First-principles data

Formula; Symmetry; System; Theory; Remark; Result; experiment
trigonal PbHgSSe; P3m1; -; vdW-DF-cx; -; "calculated largest spacing between adjacent energy levels near the Fermi level 0.723 eV; calculated HOMO-LUMO gap 0.723 eV"; -
orthorhombic ordered ZnCl1.5Br0.5; Pmm2; Zn-site Sb (SbZn) (next to 2 Br and 2 Cl), 1 in 8; r2SCAN+D3(BJ)-ATM; -; "calculated largest spacing between adjacent energy levels near the Fermi level 1.466 eV; calculated HOMO-LUMO gap 1.466 eV"; -
trigonal KAgRuCl6; P312; -; LAK; -; "calculated largest spacing between adjacent energy levels near the Fermi level 1.490 eV; calculated HOMO-LUMO gap 0.026 eV"; -
monoclinic Cd4HgZnTe6; Cm; neutral vacant Cd site (VCd) (site 4 of 4), 36-atom cell; PBEsol; -; "calculated largest spacing between adjacent energy levels near the Fermi level 0.482 eV; calculated HOMO-LUMO gap 0.000 eV"; -
triclinic CdZn7SeTe7; P1; Te-site S (STe) (site 2 of 7), 1 in 14; AM05; -; "calculated largest spacing between adjacent energy levels near the Fermi level 1.080 eV; calculated HOMO-LUMO gap 1.080 eV"; -
21R-SiC; R3m; Si-site Sn (SnSi) (site 1 of 7), 3.57% Sn; GW (G₀W₀@r2SCAN); -; "calculated largest spacing between adjacent energy levels near the Fermi level 2.501 eV; calculated HOMO-LUMO gap 2.501 eV"; undoped SiC (21R, R3m): band gap 2.86 eV (exciton energy gap, at 4.2 or 6 K)
trigonal FeAlF6; P-31c; -; HSE06; -; "calculated largest spacing between adjacent energy levels near the Fermi level 5.521 eV; calculated HOMO-LUMO gap 5.521 eV; highest spin moment of any atom 4.301 μ_B"; -
trigonal CdZn5O6; P31m; -; TASK; -; "calculated largest spacing between adjacent energy levels near the Fermi level 1.738 eV; calculated HOMO-LUMO gap 1.738 eV"; -
Th3N4; R-3m; P substituting for N (3-fold site), 6.25% P; DSH; -; "calculated largest spacing between adjacent energy levels near the Fermi level 2.435 eV; calculated HOMO-LUMO gap 2.435 eV"; undoped Th3N4 (R-3m): band gap 1.7 eV
gamma-Li3PS4; -; neutral vacant Li site (VLi) (site 2 of 2), 32-atom cell; HSE06; -; "calculated largest spacing between adjacent energy levels near the Fermi level 3.504 eV; calculated HOMO-LUMO gap 0.203 eV; net μ_spin per cell 1 μ_B; highest spin moment of any atom 0.219 μ_B"; -
SnGe2Si3N8; R3m; neutral N vacancy (next to 3 Si and 1 Sn), 28-atom cell; HSE06; -; "calculated largest spacing between adjacent energy levels near the Fermi level 2.740 eV; calculated HOMO-LUMO gap 0.000 eV"; -
AgIn2AsS2; I-4m2; Te substituting for As, 1 in 5; HSE06; -; "calculated largest spacing between adjacent energy levels near the Fermi level 0.603 eV; calculated HOMO-LUMO gap 0.000 eV"; -
cubic IrBiS; P213; Bi-site Pb (PbBi), 1 in 16; r2SCAN+SOC; -; "calculated largest spacing between adjacent energy levels near the Fermi level 0.678 eV; calculated HOMO-LUMO gap 0.000 eV"; -
TiO2-II; -; Ti-site Ir (IrTi), 1 in 8; HISS; doubtful; calculated largest spacing between adjacent energy levels near the Fermi level 2.414 eV; TiO2 (Pbcn): optical gap 3.18 eV (nanostructure, roughly, taken as an indirect gap, at an unstated temperature, by EELS and diffuse reflectance, on a nanocrystalline powder)
monoclinic Sc3InAl2N6; Pm; -; LC-ωPBE; -; "calculated largest spacing between adjacent energy levels near the Fermi level 7.206 eV; calculated HOMO-LUMO gap 7.206 eV"; -
natrochalcite-type NaH3Co2Mo2O10; -; -; HSE06; -; "calculated largest spacing between adjacent energy levels near the Fermi level 4.015 eV; calculated HOMO-LUMO gap 4.015 eV; highest spin moment of any atom 2.710 μ_B"; -
hexagonal CdZn2S3; P63mc; Zn-site Mg (MgZn) (site 2 of 2), 1 in 16; DD-PBE0; -; "calculated largest spacing between adjacent energy levels near the Fermi level 2.887 eV; calculated HOMO-LUMO gap 2.887 eV"; -
Zn4S3Se; P63mc; -; HSE06; -; "calculated largest spacing between adjacent energy levels near the Fermi level 2.749 eV; calculated HOMO-LUMO gap 2.749 eV"; -
wurtzite CdS; P63mc; S-site Ge (GeS), 1 in 24; LDA; doubtful; calculated largest spacing between adjacent energy levels near the Fermi level 0.355 eV; undoped CdS (wurtzite, P63mc): band gap 2.41 eV (direct)
rhombohedral Y3InO6; R-3; In-site Zn (ZnIn) (site 2 of 2), 1 in 4; PBEsol; -; "calculated largest spacing between adjacent energy levels near the Fermi level 3.632 eV; calculated HOMO-LUMO gap 0.000 eV"; Y1.5In0.5O3 (alloy, Ia-3): band gap 4.7 eV (film, UV-vis transmission)
CdRh2O4; I41/amd; Pt substituting for Rh, 1 in 8; PBEsol; -; "calculated largest spacing between adjacent energy levels near the Fermi level 0.513 eV; calculated HOMO-LUMO gap 0.000 eV"; -
KIrS2; R3m; Sb substituting for S (site 1 of 2), 1 in 14; HSE06; -; "calculated largest spacing between adjacent energy levels near the Fermi level 1.916 eV; calculated HOMO-LUMO gap 0.000 eV"; -
tetragonal ordered Sn0.375Si0.625; P-4m2; -; MS2; -; "calculated largest spacing between adjacent energy levels near the Fermi level 0.582 eV; calculated HOMO-LUMO gap 0.582 eV"; -
In5Ga3Sb8; P1; neutral Ga-on-In antisite (site 4 of 5), 32-atom cell; M08-SO; -; "calculated largest spacing between adjacent energy levels near the Fermi level 1.434 eV; calculated HOMO-LUMO gap 1.434 eV"; -
trigonal CdHgZn4S6; P3m1; neutral interstitial H atom (H(i)), 36-atom cell; sX-LDA; -; "calculated largest spacing between adjacent energy levels near the Fermi level 1.116 eV; calculated HOMO-LUMO gap 0.000 eV"; -
CdZn3Te4; R3m; neutral Cu interstitial, 32-atom cell; AM05; -; "calculated largest spacing between adjacent energy levels near the Fermi level 0.706 eV; calculated HOMO-LUMO gap 0.000 eV"; -
rhombohedral ordered Sc0.5In0.5N; R3m; N-site Sb (SbN) (site 1 of 8), 1 in 24; HSE12s; -; "calculated largest spacing between adjacent energy levels near the Fermi level 1.096 eV; calculated HOMO-LUMO gap 1.096 eV"; -
In2Ga3AlN6; R3; neutral Ga-on-In antisite (site 1 of 2), 24-atom cell; SOGGA11-X; -; "calculated largest spacing between adjacent energy levels near the Fermi level 4.402 eV; calculated HOMO-LUMO gap 4.402 eV"; -
MgFeAlO4; Imma; -; GW (G₀W₀@r2SCAN); -; "calculated largest spacing between adjacent energy levels near the Fermi level 5.018 eV; calculated HOMO-LUMO gap 5.018 eV"; -
trigonal YSc4InN6; P-3m1; N-site P (PN) (next to 3 Sc and 3 Y), 1 in 18; HISS; -; "calculated largest spacing between adjacent energy levels near the Fermi level 1.371 eV; calculated HOMO-LUMO gap 1.371 eV"; -
monoclinic B3PAsSb; Cm; neutral P-on-As antisite (PAs), 36-atom cell; HSEsol; -; "calculated largest spacing between adjacent energy levels near the Fermi level 1.227 eV; calculated HOMO-LUMO gap 1.227 eV"; -
ZnGeO3; Pnma; Pb substituting for Zn, 1 in 8; PBEsol+D3(BJ); doubtful; calculated largest spacing between adjacent energy levels near the Fermi level 0.839 eV; -